Simulation summary

With r²SCAN, we obtain for AgPd3Al3 in Imm2, #44 a DOS near EF (about ±0.4 eV) of 0.334 states/eV per atom, a largest normal-mode wavenumber at the simulation cell's Brillouin-zone center of 326.8 cm-1 and a mixing energy relative to Ag4Al3 and Pd4Al3 in the Immm structure of -48.89 meV per atom.
Calculations on CuGePTe in R3m, #160 with vdW-DF3-opt2 yield a cell volume per atom of 23.4 Å^3/atom.
With PBEsol+D3(BJ), we obtain for CNH6F in R3m, #160 ((0001)-plane biaxial strain: +0.5%) (remark: without LO-TO splitting) a highest-frequency Γ mode without LO–TO splitting of 3013 cm-1.
In experiments on unstrained CdS (wurtzite, P63mc), the electron mobility is 340 cm²/(V s) and the hole mobility is 50 cm²/(V s) (300 K). Calculations on wurtzite CdS in P63mc (+3% uniaxial strain along [0001]) with PBEsol on HSE06 bands + spin-orbit coupling yield a directionally averaged electron mobility at 300 K of 391.8 cm²/(V s), an electron mobility along the stress direction at 300 K of 413.4 cm²/(V s), an average μe perpendicular to the stress direction at T = 300 K of 381.0 cm²/(V s), a 300 K hole mobility μp, avg. over crystal directions of 24.13 cm²/(V s), a μh along the stress axis at 300 K of 17.96 cm²/(V s) and a mean hole mobility transverse to the applied stress at 300 K of 27.22 cm²/(V s).
With LDA, we obtain for MgYCuZn in F-43m, #216 a cell volume per atom of 17.6 Å^3/atom.
Calculations on Hf2Zr2N3 in I4/mmm, #139 with MACE-MPA-0 (machine-learned potential) yield a cell volume per atom of 13.6 Å^3/atom.
Calculations on Cu2PbGeCl6 in R-3 with HSE06 (remark: doubtful: the cell's symmetry or starting geometry may have kept it from a lower structure) yield a calculated Eg^dir of 3.202 eV.
With LDA, we obtain for Pd2In3 in P-3m1 a cell volume per atom of 19.1 Å^3/atom.
With PBEsol, we obtain for CdGa4P4Se in R3m (+5.4% shear strain between [1-100] and [11-20]) a lowest zone-centre optic mode frequency (negative when imaginary) of 34.76 cm-1.
With PBEsol, we obtain for W4Mo in Fmmm, #69 (+2.4% [010] uniaxial strain) (remark: without LO-TO splitting) a highest-frequency Γ mode without LO–TO splitting of 238 cm-1.
With PBEsol, we obtain for Y3AgAl3Si2 in P-62m, #189 (remark: doubtful) a DOS near EF (about ±0.2 eV) of 0.494 states/eV per atom.
In the lab, PdSe2 (layered pentagonal, Pbca) at ambient pressure shows a band gap of 0.5 eV (optical transmission and reflection). Calculations on pyrite palladium diselenide (under 8 GPa pressure) with HSE06 yield a calculated bandgap of 0.00 eV.